Computed values

PdCuIn2 in Fm-3m was studied in PBEsol+SOC, where its N(E) within ~0.2 eV of E_F equals 0.241 states/eV per atom.

CoBiS4 in C2/m was studied in rVV10, where its Hill-averaged shear modulus G_H equals 20.29 GPa, its E_VRH equals 53.43 GPa and its Poisson's ratio from the Hill-averaged bulk and shear moduli equals 0.317.

Within r2SCAN meta-GGA, orthorhombic Ga5N3PSb in Imm2 is found to have a volumetric mass density of 5.721 g/cm^3, a nearest-neighbor distance averaged over all atoms of 2.124 Å, a cell parameter a of 3.503 Å, a lattice constant b of 3.561 Å, a cell length c of 25.28 Å and a mean distance between the nitrogen site and the 4 closest atoms of 2.024 Å.

rhombohedral Mo6Ta in R-3m (ε_biax = +2% in the (0001) plane) was studied in DFT (PBEsol), where its lowest optical phonon frequency at Γ (imaginary shown as negative) equals 154.8 cm-1.

Within BEEF-vdW, hexagonal MgSe2Sn in P63mc (uniaxial strain ∥ [1-100]: +1.6%) (remark: doubtful: the differences between the cells may be largely numerical noise or rounding) is found to have a lowest optical phonon frequency at Γ (imaginary shown as negative) of 15.43 cm-1.

BaTa2O6 in P-31m (+1.5% biaxial strain in the (11-20) plane) was studied in HISS, where its calculated electronic band gap equals 6.7 eV. In the lab, unstrained BaTa2O6 (orthorhombic) shows a band gap of 4.1 eV.

rhombohedral Ba3Lu4O9 in R32 (ε_biax = +2% in the (0001) plane) was studied in r2SCAN meta-GGA, where its mean biaxial stress (tension positive) equals 5.011 GPa.

cubic AsMgPt in F-43m was studied in r2SCAN meta-GGA (remark: without LO-TO splitting), where its ω_max(Γ) equals 264 cm-1.

monoclinic CaNbO6V in Cm was studied in GW (G₀W₀@r²SCAN), where its calculated electronic band gap equals 4.5 eV.

TaCo2Al in P4/mmm was studied in DFT-LDA, where its N(E) within ~0.2 eV of E_F equals 0.685 states/eV per atom, its average Fermi velocity equals 3.885 10⁵ m/s, its Hill-averaged shear modulus G_H equals 101.9 GPa, its E_VRH equals 266.8 GPa, its C11 equals 350.1 GPa and its C12 equals 165.0 GPa.

Within WC, trigonal OZr2 in P-3m1 is found to have a calculated electronic band gap of 0.0 eV.

Within r²SCAN+rVV10+SOC, rhombohedral MgPb4SSe4 in R3m (remark: doubtful: it includes the strain energy of another functional's geometry) is found to have an E_f of -0.5 eV atom⁻¹.

tetragonal CuTiZr in I4mm was studied in DFT-LDA, where its N(E) within ~0.2 eV of E_F equals 0.681 states/eV per atom, its average Fermi velocity equals 3.261 10⁵ m/s, its direction-averaged Drude plasma frequency equals 3.567 eV, its free-carrier plasma energy in the ab plane equals 3.692 eV, its intraband plasma frequency ω_p (E ∥ c) equals 3.303 eV and its orientation-averaged ρλ product equals 15.60 10⁻¹⁶ Ω m².

Within r2SCAN meta-GGA, monoclinic Cu2Se5Sr2Ti in C2/m is found to have a cell volume per atom of 23 Å^3/atom.

Within HISS, orthorhombic Al2GaZr in Fmmm is found to have a cell volume per atom of 17 Å^3/atom.

Within r2SCAN meta-GGA, triclinic AlPS3Se in P1 (remark: doubtful) is found to have a direction-averaged hole mass m_h (harmonic mean) of 1.009 m_0.

Within DFT-LDA, cubic O6Ra2SeZn in Fm-3m (remark: without LO-TO splitting) is found to have an ω_max(Γ) of 576 cm-1.

ZnTiF6 in C2/m was studied in DFT-LDA, where its cell volume per atom equals 13 Å^3/atom.

cubic GaMg3 in Pm-3m was studied in optPBE-vdW, where its cell volume per atom equals 21 Å^3/atom.

Within r2SCAN meta-GGA, hexagonal GaPt in P63/mmc (lattice fixed to that of PtSn) is found to have a ρ_ab (phonon-limited, 300 K) of 15.01 μΩ-cm, a phonon-induced electrical resistivity in the c direction at 300 K of 32.34 μΩ-cm, an electron-phonon coupling constant λ of 0.597 and a mean free path of electrons at 300 K of 7.917 nm.

As2S2Se in R-3m was studied in TASK, where its CBM effective mass equals 0.22 m_0.

Within r²SCAN+D3(BJ)-ATM, Y2IrRh in Fm-3m is found to have a N(E) within ~0.2 eV of E_F of 0.393 states/eV per atom and an average Fermi velocity of 4.859 10⁵ m/s.

tetragonal GeTiY in P4/nmm was studied in r2SCAN meta-GGA, where its cell volume per atom equals 21 Å^3/atom. Experimentally, it has a volume of 20.85 Å³/atom (diffraction).

tetragonal In3LaTi2 in P4/mmm was studied in PET-OMat-S (machine-learned potential), where its E_f equals -0.2 eV atom⁻¹.

Within DFT (PBEsol), trigonal Ge2O6Zr in P-31m (remark: doubtful) is found to have a direction-averaged hole mass m_h (harmonic mean) of 1.883 m_0.

Within PET-MAD-S 1.6 (machine-learned potential), rhombohedral C2Sc3Y in R-3m is found to have an E_f of -0.6 eV atom⁻¹.

Within DFT-LDA, antiperovskite Mn3NZn is found to have a cell volume per atom of 10 Å^3/atom. In experiments on it, the volume is 11.88 Å³/atom (diffraction).

rhombohedral AgPSr2 in R-3m was studied in rVV10 (remark: doubtful), where its direction-averaged hole mass m_h (harmonic mean) equals 0.705 m_0.

tetragonal CHfNZr in I41md was studied in HISS, where its calculated electronic band gap equals 0.0 eV.

Within DFT (PBEsol), Cd4Zn3S6Se in R3m (+0.5% biaxial strain in the (0001) plane) is found to have a lowest optical phonon frequency at Γ (imaginary shown as negative) of 24.63 cm-1.

rhombohedral Bi3O12Sb3W in R3 was studied in r2SCAN meta-GGA, where its E_f equals -1.5 eV atom⁻¹.

Lu3Al in Pm-3m was studied in r2SCAN meta-GGA, where its compression modulus equals 58 GPa.